| formula | space group | case | functional | remark | result | experiment |
|---|---|---|---|---|---|---|
| antiperovskite MgCCo3 | Pm-3m | spins ferromagnetic | r²SCAN | - | net magnetic moment 0.75 μB per atom | - |
| ZrBr<sub>4</sub> | P2/c | - | GLLB-SC | doubtful | mean electron effective mass 2.64 electron masses | - |
| Ge | Ia-3 | under an applied pressure of 2.5 GPa | LDA | - | density of states within about 0.2 eV of the Fermi level 0.181 states/eV per atom; enthalpy relative to the R-3 structure 1.720 meV/atom | - |
| Ni<sub>8</sub>In<sub>3</sub>Bi | P-6m2 | under an applied pressure of 1.5 GPa | r²SCAN | - | calculated band gap 0.00 eV | - |
| ordered Ba<sub>0.5</sub>Ca<sub>0.5</sub>HfO<sub>3</sub> | P4/mmm | - | GGA-PBEsol | - | shear modulus (Hill average) 90.34 GPa; Young's modulus (Hill average) 230.3 GPa; elastic constant C11 353.7 GPa; elastic constant C12 82.66 GPa; elastic constant C13 75.41 GPa | - |
| KRbMn<sub>2</sub>O<sub>3</sub> | R-3m | - | CHGNet 0.3.0 (machine-learned potential) | not the ground state | lowest optical phonon at the zone centre (negative if imaginary) -163.5 cm⁻¹ | - |
| AlSb | P6<sub>3</sub>/mmc | - | PBE+D4 | - | density of states within about 0.2 eV of the Fermi level 0.363 states/eV per atom; mean Fermi velocity 8.339 10⁵ m/s; energy relative to the wurtzite structure 98.75 meV/atom | - |
| Ni<sub>3</sub>B | Pnma | - | SCAN | - | density of states within about 0.4 eV of the Fermi level 0.858 states/eV per atom | - |
| TaMo | Cmmm | -0.8% (001) biaxial strain | optB88-vdW | - | density of states within about 0.2 eV of the Fermi level 0.690 states/eV per atom; mean Fermi velocity 6.803 10⁵ m/s; energy relative to the unstrained cell 1.967 meV/atom; mean in-plane stress, positive in tension -2.478 GPa | - |
| rhombohedral CsGeBr<sub>3</sub> | - | in the unit cell of CsGeCl<sub>3</sub> | PBE+D3 | doubtful: the gap is so narrow that the bands may be inverted | hole mass (harmonic mean over directions) 0.024 m_e | - |
| ordered Ba<sub>0.5</sub>Sr<sub>0.5</sub>ZrO<sub>3</sub> | P4/mmm | +0.75% (001) biaxial strain | LAK | - | calculated band gap 3.80 eV | - |
| cubic CsMnF3 | Pm-3m | on the lattice of CsCdF3 | GGA-PBE | - | net magnetic moment 1.00 μB per atom | - |
| TbRhSi<sub>3</sub> | I4mm | -1.5% (001) biaxial strain | GGA-PBE | - | lattice constant a 4.114 Å; lattice constant c 9.933 Å; density 6.838 g/cm³; mean distance to the nearest neighbour 2.478 Å; shortest distance from Si to its first shell of neighbours 2.340 Å; longest distance from Si to its first shell of neighbours 2.544 Å | - |
| ordered W<sub>0.5</sub>Mo<sub>0.5</sub>O<sub>3</sub> | - | 2D slab | MS2 | - | calculated smallest direct gap 2.425 eV | - |
| K<sub>2</sub>Zn<sub>2</sub>Cr<sub>2</sub>O<sub>7</sub> | Pnn2 | - | PBE+U | - | net magnetic moment 0.31 μB per atom | - |
| PbSb2O6 | P-31m | +2.4% biaxial strain in the (10-10) plane | GGA-PBEsol | - | volume 15.1 Å³ per atom | unstrained PbSb2O6 (P-31m): volume = 14.54 Å³/atom (diffraction) |
| GeC | P3m1 | - | SevenNet-0 (machine-learned potential) | - | volume 12.2 Å³ per atom | - |
| AgSe | F-43m | - | PBE+D3(BJ) | - | volume 25.6 Å³ per atom | - |
| TiMo<sub>2</sub> | I4/mmm | - | r²SCAN | - | density of states within about 0.2 eV of the Fermi level 0.781 states/eV per atom | - |
| rutile SnO2 | P42/mnm | +1.5% biaxial strain in the (110) plane | PET-MAD-S 1.6+D3(BJ) (machine-learned potential) | without LO-TO splitting | highest zone-center phonon frequency 745 cm⁻¹ | unstrained SnO2 (rutile, P42/mnm): highest zone-centre phonon = 779.2 cm⁻¹ (powder, Raman) |
| ZnInGaTe<sub>4</sub> | C2 | +3% (001) biaxial strain | GGA-PBEsol | - | hole mass (harmonic mean over directions) 0.169 m_e; energy relative to the unstrained cell 11.54 meV/atom; mean in-plane stress, positive in tension 1.918 GPa | - |
| hcp Pt | P63/mmc | +1.5% biaxial strain in the (0001) plane | MACE-MPA-0 (machine-learned potential) | without LO-TO splitting | highest zone-center phonon frequency 153 cm⁻¹ | - |
| rock-salt InN | Fm-3m | +0.75% biaxial strain in the (001) plane | SevenNet-0 (machine-learned potential) | - | lowest optical phonon at the zone centre (negative if imaginary) 229.8 cm⁻¹ | - |
| ordered ScIn<sub>0.5</sub>Al<sub>0.5</sub>O<sub>3</sub> | P-6m2 | under an applied pressure of 16 GPa | GW (G0W0@PBEsol) | - | calculated smallest direct gap 5.040 eV | - |